| compound | symmetry | system | theory | remark | result | experiment |
|---|---|---|---|---|---|---|
| Cd2SnCuO4 | P4mm | - | r2SCAN+D3(BJ) | - | calculated VBM–CBM gap 0.00 eV | - |
| VMo4 | Fmmm | uniaxially strained by -1.5% along [100] | DFT-PBE | - | calculated VBM–CBM gap 0.00 eV | - |
| chalcopyrite MgSiP2 | - | uniaxially strained by -0.8% along [001] | DFT-PBEsol | - | mh* (harmonic average over directions) 0.338 m_0; E(ε) − E(0) 0.128 meV/atom; longitudinal stress in uniaxial tension (+) or compression (−) -0.235 GPa | - |
| HfZrTi2O8 | Pmm2 | +4.5% shear deformation between [001] and [010] | DFT-PBE | - | mh* (harmonic average over directions) 1.861 m_0 | - |
| MnCoPtNi5 | Immm | - | PET-OMat-S (machine-learned potential) | without LO-TO splitting | highest-frequency Γ mode without LO–TO splitting 273 cm^-1 | - |
| PtCoNi2Si8 | P4mm | - | DFT-PBE | - | average volume per atom 13.9 Å^3/atom | - |
| ordered NiGe0.5Si0.5 | Pmn21 | +2% (010) biaxial strain, out-of-plane dimension fixed | optB88-vdW | - | calculated VBM–CBM gap 0.00 eV | - |
| BaHgSe2 | R-3m | - | SevenNet-l3i5 (machine-learned potential) | without LO-TO splitting | highest-frequency Γ mode without LO–TO splitting 237 cm^-1 | - |
| tetragonal BaTiO3 | P4mm | - | SCAN | - | calculated VBM–CBM gap 2.13 eV | band gap 3.22 eV (perovskite) |
| Co2CuPtAl4 | P1 | uniaxially strained by +1.6% along [001] | DFT-PBEsol | - | DOS near EF (about ±0.2 eV) 0.681 states/eV per atom; E(ε) − E(0) 1.811 meV/atom; longitudinal stress in uniaxial tension (+) or compression (−) 2.888 GPa | - |
| SnZn2SeTe2 | P-3m1 | - | PET-OMat-S (machine-learned potential) | without LO-TO splitting | highest-frequency Γ mode without LO–TO splitting 147 cm^-1 | - |
| ZrSnSe4 | P2/m | -1.5% (100) biaxial strain | DFT (LDA) | - | average volume per atom 23.9 Å^3/atom | - |
| Nb3SnS8 | - | 2D slab | GFN1-xTB (tight binding) | - | DOS near EF (about ±0.2 eV) 0.852 states/eV per atom | - |
| Mg3ZnO4 | Cmmm | +1% uniaxial strain along [100] | DFT-PBE | - | E(ε) − E(0) 0.678 meV/atom; longitudinal stress in uniaxial tension (+) or compression (−) 2.407 GPa | - |
| InGaAlAs3 | P3m1 | - | PBE0 | - | calculated VBM–CBM gap 1.66 eV | - |
| GeScSbS4 | R3m | - | rVV10 | - | average volume per atom 23.0 Å^3/atom | - |
| Pb2LaNbO6 | Fm-3m | - | DFT-PBE | - | me* 0.29 m_0 | - |
| kesterite Cu2ZnSnSe4 | - | +2.25% shear deformation between [110] and [001] | DFT-PBE | - | calculated VBM–CBM gap 0.00 eV | unstrained Cu2ZnSnSe4 (tetragonal, I-4): band gap 1.0 eV |
| ordered Ge0.5Si0.5O2 | I-4 | - | optB88-vdW | - | compression modulus 36 GPa | - |
| CaCdAsBr | Pmm2 | at a pressure of 1 GPa | DFT-PBE | - | me* 0.25 m_0 | - |
| Al2AsN | P4/mmm | - | DFT (LDA) | without LO-TO splitting | highest-frequency Γ mode without LO–TO splitting 500 cm^-1 | - |
| CoPdSi2 | P21 | - | DFT-PBEsol | - | formation energy -0.52 eV per atom | - |
| Li2MoO4 | Fd-3m | - | DFT-PBE | - | arithmetic mean of the Voigt and Reuss shear moduli 36.11 GPa; Young's modulus (Voigt–Reuss–Hill average) 91.39 GPa; stiffness matrix element C11 100.4 GPa; stiffness matrix element C12 47.25 GPa; stiffness matrix element C44 44.36 GPa | - |
| MnB4 | Pnnm | moments aligned ferromagnetically | MS2 | - | net magnetic moment μ 0.13 μ_B/atom | - |
| InSc3O6 | R3 | - | SevenNet-0 (machine-learned potential) | - | stiffness matrix element C44 69.21 GPa; Poisson's ratio (Voigt–Reuss–Hill average) 0.320; aggregate compressional wave velocity VP 7.358 km/s; transverse acoustic velocity vT in polycrystalline form 3.782 km/s; Debye temperature derived from elastic moduli 546.4 K | - |
| Nb7CrN8 | P-3m1 | - | SevenNet-l3i5 (machine-learned potential) | - | softest optical mode frequency at q = 0 (negative if unstable) -230.6 cm^-1 | - |
| AlBSb2 | P-3m1 | - | PET-OMAD-S (machine-learned potential) | doubtful: it includes the strain energy of another functional's geometry | formation energy 0.35 eV per atom | - |
| Sb2S3 | - | 2D slab, -2% in-plane uniaxial strain perpendicular to the shortest lattice vector | DFT-PBEsol | - | in-plane transverse strain 0.255 % | - |
| MgZnSi2O6 | C2/c | - | SevenNet-l3i5 (machine-learned potential) | - | average volume per atom 11.4 Å^3/atom | - |
| BaCaTi2O6 | P4mm | - | PW91 | doubtful: it includes the strain energy of another functional's geometry | formation energy -3.12 eV per atom | - |
| MgHfTiO5 | Amm2 | - | DFT-PBEsol | - | average volume per atom 12.2 Å^3/atom | - |
| wolframite NiWO4 | - | uniaxially strained by +2.4% along [100] | DFT-PBE | - | unit-cell edge length a 4.725 Å; unit-cell parameter b 5.662 Å; unit cell dimension c 4.940 Å; density 7.702 g cm⁻³; average nearest-neighbor distance ⟨dNN⟩ 1.900 Å; minimum distance from Ni to its nearest neighbors 2.054 Å | NiWO4 (P2/c): a = 4.599, b = 5.661, c = 4.907 Å (powder, on the paper's own axes) |